Simulation summary

Q: What does r²SCAN+rVV10 give for La7Pb3O2 in Cmmm?
A: The bulk modulus B_0 is 65 GPa.

Q: What does r2SCAN give for sodium tetracyanoborate (NaBC4N4) in Fd-3m?
A: The volume is 20.5 Å³/atom.

Task: estimate the r2SCAN result for Fe3Ge in Pm-3m.
Answer: maximum magnetic moment on an individual atom 2.73 Bohr magnetons, μ_0M 1.85 T, spin polarization ratio at the Fermi energy (absolute value) 19 % and energy of the lowest non-ferromagnetic order relative to the ferromagnetic state 157 meV per magnetic atom
As measured, it has an ordered moment of 2.2 μB (for Fe, magnetization and Mossbauer spectroscopy) and a saturation moment per atom of 1.65 μB (cubic L1_2 (ε1), 0 K).

Q: What does r2SCAN give for a (100)-oriented surface of ferroelectric orthorhombic zirconium dioxide (remark: perhaps lowered by a distortion)?
A: The surface energy γ is 1.45 J m-2.
In the lab, ZrO2 (monoclinic, P21/c) shows a mean surface energy of 1.9 J/m² (surface enthalpy, derived from calorimetric data).

Q: What does r2SCAN give for Co3Ge2Mn in P-3m1?
A: The r2SCAN full-QHA average linear CTE at room temperature is 14.1 10⁻⁶/K and the absolute ratio of negative- to positive-Grüneisen mode contributions to thermal expansion at room temperature, calculated with r²SCAN is 0.00 %.

Q: What does r2SCAN give for a (102)-oriented surface of LaPd2Sb2 in P4/nmm?
A: The surface energy γ is 0.86 J m-2.

Task: estimate the r²SCAN+U result for dipotassium tungstate (K2WO4) in C2/m.
Answer: volume 18.3 Å³/atom
In experiments on it, the volume is 18.36 Å³/atom (diffraction).

Q: What does HSE06 give for magnesium orthovanadate (Mg3V2O8) in Cmce?
A: The volume is 11.0 Å³/atom.